- MgSnO2 (P4mm): r2SCAN+D3(BJ) calculated direct band gap 1.958 eV
- GaInO3 (R32): DFT (PBE) volume per atom 11.6 Å³ per atom; vs observed: GaInO3 (P63/mmc): volume 11.42 Å³/atom (diffraction)
- VTaO5 (I4mm): DFT (PBEsol) volume per atom 16.9 Å³ per atom; vs observed: VTaO5 (Pnma): volume 16.19 Å³/atom (diffraction)
- Ag4AsF (R-3m), under an applied pressure of 10 GPa: r2SCAN meta-GGA calculated Eg 0.00 eV
- Zn3As2S2Cl8 (C2/m), under an applied pressure of 1 GPa: HSE06@PBE calculated Eg 3.53 eV
- Ti3Pt3GeSi2 (P-62m), +2% biaxial strain in the (0001) plane, other dimensions held: r2SCAN meta-GGA strain energy per atom 15.32 meV per atom, average in-plane stress (σxx + σyy)/2 (tensile > 0) 7.878 GPa
- CoCr3O6 (Pc): PBE+U volume per atom 9.9 Å³ per atom
- Pt3SrO6 (Cmmm): MACE-MPA-0 (machine-learned potential) volume per atom 12.7 Å³ per atom
- ordered Cd0.5Zn0.5Se (P-4m2): DFT (PBEsol) hole effective mass (harmonic mean over directions) 0.171 m₀
- Cu7Ag2NiPt2 (Pmmm), biaxial ε∥ = -2.4%, (001) plane: DFT (PBE) volume per atom 13.3 Å³ per atom
- Al3BN4 (P-43m): PBE+D3(BJ) calculated direct band gap 3.364 eV
- BaSrHfSnO6 (Pmmm): DFT (PBE) low-frequency dielectric constant 67.3
- CdZnO2 (P-4m2): HSE06 hybrid DFT calculated Eg 1.41 eV
- Zr2Ti2Si3Ge (Pm), +2.25% shear strain between [100] and [001]: PW91 density of electronic states g(E) within roughly 0.2 eV on either side of the Fermi level 0.293 states/eV per atom
- BiMnS3 (C2/m): MACE-MPA-0 (machine-learned potential) (remark: doubtful: it includes the strain energy of another functional's geometry) ΔHf -0.35 eV atom⁻¹
- NiCoSi2 (Pmm2), uniaxial [001] strain of -0.5%: DFT (PBEsol) longest Co–neighbour distance in the first coordination sphere 2.870 Å, average strain perpendicular to the loading direction 0.148 %